Calculated properties

Cr3Fe3Ir2N2 (space group Fmmm) was studied in r2SCAN+rVV10 (remark: doubtful: the run may have ended in a false, metastable or unconverged electronic or spin state), where its atomic volume equals 11.7 Å³/atom.
Within PBEsol, monoclinic Ba₅RaAs₃I₃ (space group Cm) (remark: doubtful) is found to have a me* of 0.42 m_0.
Within r2SCAN, La3ZnCd2 (space group P4/mmm) is found to have a density of electronic states g(E) within roughly 0.2 eV on either side of the Fermi level of 1.036 states/eV per atom, a G_VRH of 21.53 GPa, an E_Hill of 56.00 GPa, a C11 of 62.05 GPa, a C12 of 40.47 GPa and a C13 of 38.88 GPa.
Within r2SCAN, tetragonal Rb₂GaF₅ (space group P4/mmm) is found to have an atomic volume of 18.7 Å³/atom.
orthorhombic HfGaZn (space group Imma) was studied in PBEsol, where its bulk modulus B equals 129 GPa.
Within Tersoff (force field), orthorhombic ordered Ge₀.₇₅Si₀.₂₅ (space group Pmma) ((010) plane strained biaxially by -1.5%) is found to have a lowest optical phonon frequency at Γ (imaginary shown as negative) of 101.7 cm^-1.
Within PBEsol, monoclinic ordered MgSnP₁.₅As₀.₅ (space group C2) is found to have a me* of 0.11 m_0.
Within LDA, tetragonal Ru₃NiSi₂ (space group P4̄m2) is found to have an atomic volume of 13.6 Å³/atom.
trigonal In₅GaSb₅As (space group P3m1) was studied in MACE-MPA-0 (machine-learned potential), where its atomic volume equals 34.0 Å³/atom.
Within revTPSS, tetragonal WRuIr₂ (space group I4̄m2) is found to have a density of electronic states g(E) within roughly 0.2 eV on either side of the Fermi level of 0.727 states/eV per atom and an avg. Fermi velocity vF of 4.785 10⁵ m/s.
Within r2SCAN, monoclinic Ga₄Al₂N₄SbP (space group Cm) is found to have a lowest optical phonon frequency at Γ (imaginary shown as negative) of 96.99 cm^-1.
LaIr2Zn2B (space group P4/mmm) was studied in PBEsol, where its calculated band-gap energy equals 0.00 eV.
Within PBEsol+D3(BJ), GaAl2PAs2 (space group P3m1) (at 2 GPa) is found to have an atomic volume of 21.3 Å³/atom.
Within r2SCAN+D3(BJ), orthorhombic SrTiSi₂O₇ (space group Cmcm) is found to have a calculated band-gap energy of 4.27 eV.
orthorhombic AgAlSeS (space group I2₁2₁2₁) was studied in rMS-RPBEl, where its me* equals 0.20 m_0.
Within r2SCAN+D3(BJ), hexagonal KHI₂ (space group P6₃/mmc) is found to have an atomic volume of 44.3 Å³/atom.
rhombohedral CsTlO₂ (space group R3̄m) ((0001) plane strained biaxially by -0.75%) was studied in PBEsol, where its atomic volume equals 17.8 Å³/atom.
monoclinic Sr₃STe₂ (space group C2/m) was studied in r2SCAN, where its ω_max(Γ) of the simulation cell equals 209.3 cm^-1.
Within PBEsol, Hf2TiZr6Ag3 (space group Cmmm) (+3% biaxial strain in the (001) plane, other dimensions held) is found to have a density of electronic states g(E) within roughly 0.4 eV on either side of the Fermi level of 0.920 states/eV per atom, a strain energy per atom of 25.30 meV atom⁻¹ and a mean biaxial stress (tension positive) of 6.150 GPa.
Within r2SCAN, Mg3Te2S (space group Cc) (+1.5% biaxial strain in the (001) plane) is found to have a longest Mg bond length in the first coordination shell of 2.832 angstrom and an out-of-plane strain normal to (001) of -1.136 %.
monoclinic ordered Sr₀.₅Ca₀.₅N₂ (space group C2) was studied in r2SCAN (remark: without LO-TO splitting), where its highest Γ-point phonon frequency equals 1601 cm^-1.
Within rev-vdW-DF2, SnFe3Ge2 (space group P6/mmm) (-1% uniaxial strain along [11-20]) is found to have a density of electronic states g(E) within roughly 0.2 eV on either side of the Fermi level of 1.098 states/eV per atom, a spin polarization near the Fermi level of -44.65 % and a maximum local spin moment of 1.432 μB.
cubic TaNi₃ (space group Pm3̄m) was studied in rev-vdW-DF2, where its atomic volume equals 12.3 Å³/atom. Measurements on TaNi3 (Pmmn) find a volume of 12.34 Å³/atom (diffraction).
Mo3AlNi2 (space group P3m1) was studied in LDA, where its calculated band-gap energy equals 0.00 eV.